First-principles data

PBE run on LaYRu4Sb4 in C2/m finished: volume = 22 Å³ per atom
rev-vdW-DF2 run on CuS in F-43m finished: volume = 17 Å³ per atom; vs measured: CuS (P63/mmc): volume = 16.96 Å³/atom (295 K, diffraction)
MACE-MPA-0 (machine-learned potential) run on Ag2SiTeO6 in R3, +1.2% biaxial strain parallel to (0001) finished: volume = 13 Å³ per atom
PBE run on hcp Ru finished: volume = 14 Å³ per atom; vs measured: volume = 13.55 Å³/atom (diffraction)
PET-OMAD-S+D3(BJ) (machine-learned potential) run on Ga8N5P3 in P3m1, -1.5% biaxial strain parallel to (0001) finished: volume = 14 Å³ per atom
PBE run on L12-ordered CuPt3 finished: volume = 15 Å³ per atom
PBE+D3(BJ) run on TiMoSSe3 in P3m1 finished: volume = 20 Å³ per atom
GFN1-xTB (tight binding) run on rock-salt InAs in Fm-3m finished: volume = 20 Å³ per atom; vs measured: InAs (F-43m): volume = 27.79 Å³/atom (diffraction)
PET-OMAD-S (machine-learned potential) run on MgCd2SSe2 in Imm2, -2.4% biaxial strain in the (001) plane finished: volume = 26 Å³ per atom
LDA run on WSSe in P3m1 finished: volume = 18 Å³ per atom
rSCAN run on LiGaGe in P6_3mc, +1% biaxial strain parallel to (0001) finished: volume = 18 Å³ per atom; vs measured: unstrained LiGaGe (P63mc): volume = 17.07 Å³/atom (diffraction)
PBEsol run on Ag2Nb3S6Te in Amm2, -1.5% biaxial strain parallel to (001) finished: volume = 18 Å³ per atom
PBEsol run on rock-salt YN in Fm-3m, +1.6% uniaxial strain along [110] finished: volume = 14 Å³ per atom; vs measured: unstrained YN (Fm-3m): volume = 14.50 Å³/atom (diffraction)
MACE-MPA-0 (machine-learned potential) run on Co3NiCu4 in C2, -1% biaxial strain parallel to (100) finished: volume = 11 Å³ per atom
PBE run on WMoO6 in Cmcm finished: volume = 14 Å³ per atom
PBEsol run on Bi3Sb in Pm finished: volume = 34 Å³ per atom